Computed values

We ran SevenNet-l3i5 (machine-learned potential) on CuPd5Cd2 [No. 139] and found that its V/N is 16 Å³/atom. When C5H4N2O3Se2 [No. 2] is calculated with r²SCAN+D3(BJ), the V/N is 12 Å³/atom. We ran HSE06 on Ti3Mo2Cu [No. 123] and found that its V/N is 15 Å³/atom. We ran BLYP on Ga4BPAs4 [No. 44] (biaxially strained by +1% in the (100) plane) and found that its V/N is 23 Å³/atom. We ran PBEsol on ordered MgSe0.5S0.5 [No. 115] and found that its V/N is 24 Å³/atom. When PbZnSSe [No. 160] (under 1 GPa pressure) is calculated with r²SCAN+rVV10, the V/N is 27 Å³/atom. When CoIrHf3Si4 [No. 8] is calculated with PET-OMat-S (machine-learned potential), the V/N is 16 Å³/atom. We ran r2SCAN on Mg3La3Pt2Li [No. 189] and found that its V/N is 24 Å³/atom. We ran PBEsol on WFeNi6 [No. 123] and found that its V/N is 11 Å³/atom. When Ni13Co2 [No. 12] is calculated with PBEsol, the V/N is 10 Å³/atom. We ran PBEsol on AgAl3Bi2Se2 [No. 115] and found that its V/N is 28 Å³/atom. When K3Rb2AuO2Te [No. 115] is calculated with LDA, the V/N is 29 Å³/atom. When MoCo2Ti [No. 139] (under 10 GPa pressure) is calculated with PBEsol, the V/N is 12 Å³/atom. We ran r²SCAN+rVV10 on CaZr4N5 [I4/m] and found that its V/N is 12 Å³/atom. When LaPtPd2Ga2 [No. 65] (biaxially strained by -3.6% in the (010) plane) is calculated with PBEsol, the V/N is 17 Å³/atom. When C6I6 [P21/c] is calculated with r²SCAN+D3(BJ), the V/N is 25 Å³/atom. In the lab, it shows a volume of 25.07 Å³/atom (100 K, diffraction). We ran PBEsol on Ba2ZrS2Te2 [No. 139] (+3% axial strain in the [001] direction) and found that its V/N is 31 Å³/atom. We ran PET-OMat-S (machine-learned potential) on Sr2Zn2SiGe [No. 187] and found that its V/N is 25 Å³/atom. When Co3Pt2PdNi2 [No. 47] (-1.2% axial strain in the [001] direction) is calculated with MACE-MPA-0 (machine-learned potential), the V/N is 13 Å³/atom. We ran MACE-MPA-0 (machine-learned potential) on Sr2GeS4 [No. 11] and found that its V/N is 26 Å³/atom. We ran SevenNet-0 (machine-learned potential) on LaYNi4Ga2 [No. 187] (biaxially strained by +1.2% in the (0001) plane) and found that its V/N is 18 Å³/atom. We ran mBEEF on MoPdSe4 [P21/c] and found that its V/N is 19 Å³/atom. When Hf2Ni2AlAs [No. 122] is calculated with PBEsol, the V/N is 16 Å³/atom. We ran r2SCAN on TaNb5W4Co2 [No. 107] (remark: doubtful: a missing or small moment may come from starting with too little spin, or none) and found that its V/N is 16 Å³/atom. We ran PET-MAD-S 1.6 (machine-learned potential) on SrMoPO2 [P4/mmm] and found that its V/N is 16 Å³/atom. We ran MACE-MPA-0 (machine-learned potential) on Ti3N2O [No. 12] and found that its V/N is 10 Å³/atom. We ran r²SCAN+D3(BJ) on PdN2F14 [No. 87] and found that its V/N is 12 Å³/atom. We ran HSE06 on Hg3S2Se [No. 186] (biaxially strained by +2% in the (0001) plane) and found that its V/N is 28 Å³/atom. When MnFe3B4 [No. 12] is calculated with PBEsol, the V/N is 8 Å³/atom. When KRhCl6 [No. 148] is calculated with r2SCAN, the V/N is 24 Å³/atom. When HfPt7 [Fm-3m] is calculated with PET-OMAD-S (machine-learned potential), the V/N is 15 Å³/atom. We ran r2SCAN on LaZnHfAs3 [No. 11] (+1.2% axial strain in the [001] direction) and found that its V/N is 23 Å³/atom.